Calculated properties

[Boltzmann equation in PET-MAD, on a structure that the potential relaxed and DFT didn't] cadmium(II) telluride (F-43m, no. 216), temperature: 300: four-phonon scattering fraction for heat-carrying phonons at room temperature (BTE, MLIP) = 33.7 %, Λ50 at room temperature (phonon BTE, MLIP) = 181.2 nm, lattice thermal conductivity along the a axis at room temperature from the Boltzmann transport equation with a machine learning interatomic potential = 5.75 W/(m K), BTE-calculated LTC along the b axis at room temperature using a machine-learning force field (MLFF) = 5.75 W/(m K), c-axis lattice thermal conductivity at room temperature from the Boltzmann transport equation with a machine-learned potential = 5.75 W/(m K); vs measured: thermal conductivity = 7.5 W/(m K) (300 K)
[Boltzmann equation in PET-MAD, on a structure that the potential relaxed and DFT didn't] ordered Mg0.75Zn0.25Te (P-43m, no. 215), temperature: 300: four-phonon scattering fraction for heat-carrying phonons at room temperature (BTE, MLIP) = 18.1 %, Λ50 at room temperature (phonon BTE, MLIP) = 205.9 nm, lattice thermal conductivity along the a axis at room temperature from the Boltzmann transport equation with a machine learning interatomic potential = 12.82 W/(m K), BTE-calculated LTC along the b axis at room temperature using a machine-learning force field (MLFF) = 12.82 W/(m K), c-axis lattice thermal conductivity at room temperature from the Boltzmann transport equation with a machine-learned potential = 12.82 W/(m K)
[Boltzmann equation in PET-MAD, on a structure that the potential relaxed and DFT didn't] CaCd4O5 (P-6m2, no. 187), temperature: 300: four-phonon scattering fraction for heat-carrying phonons at room temperature (BTE, MLIP) = 7.7 %, Λ50 at room temperature (phonon BTE, MLIP) = 60.6 nm, lattice thermal conductivity along the a axis at room temperature from the Boltzmann transport equation with a machine learning interatomic potential = 9.22 W/(m K), BTE-calculated LTC along the b axis at room temperature using a machine-learning force field (MLFF) = 9.22 W/(m K), c-axis lattice thermal conductivity at room temperature from the Boltzmann transport equation with a machine-learned potential = 15.72 W/(m K)
[Boltzmann equation in PET-MAD, on a structure that the potential relaxed and DFT didn't] Mg2HgTe3 (Cc, no. 9), temperature: 300: four-phonon scattering fraction for heat-carrying phonons at room temperature (BTE, MLIP) = 20.0 %, Λ50 at room temperature (phonon BTE, MLIP) = 97.8 nm, lattice thermal conductivity along the a axis at room temperature from the Boltzmann transport equation with a machine learning interatomic potential = 1.62 W/(m K), BTE-calculated LTC along the b axis at room temperature using a machine-learning force field (MLFF) = 1.04 W/(m K), c-axis lattice thermal conductivity at room temperature from the Boltzmann transport equation with a machine-learned potential = 1.70 W/(m K)